First-principles data

Ag5SbS4 (Cmc21) by r2SCANh => volume 21.3 Å³ per atom [experimental value: volume = 20.80 Å³/atom (diffraction)]
Bi14MoO24 (P1), Po on Bi's site by the study of a defect in HSE06 (with r2SCAN's lattice and size correction) => defect's acceptor level by HSE06, above the valence-band top 2.97 eV, defect's deepest level by HSE06, from the nearer band edge 0.94 eV, dopant donor level below the conduction-band bottom, by HSE06 0.94 eV
orthorhombic Ti3ON (Imm2, #44) by LDA => density 5.38 g/cm³, energy above competing phases 32 meV/atom, states at Fermi level 0.67 per eV per atom
monoclinic BaSrLuBiO6 (Pc, #7) by r2SCAN+rVV10 => density 7.87 g/cm³, energy above competing phases 12 meV/atom, cohesive energy 5.58 eV/atom
orthorhombic In3SbS2 (Cmc2_1, #36) by r2SCAN+rVV10 => theoretical band gap 0.44 eV
trigonal Ti2NbC3 (titanium niobium carbide) (P-3m1, #164) by r²SCAN => density 5.91 g/cm³, energy above competing phases 10 meV/atom, cohesive energy 7.33 eV/atom, states at Fermi level 0.25 per eV per atom
3R-TaSe2 by r2SCAN+rVV10 => density 8.40 g/cm³, energy above competing phases -73 meV/atom [experimental value: density = 8.6 g/cm³ (3R)]
tetragonal Mg2MoO4 (magnesium molybdenum oxide) (P4_122, #91), (102) slab by r2SCAN+U => surface energy 1.54 J/m²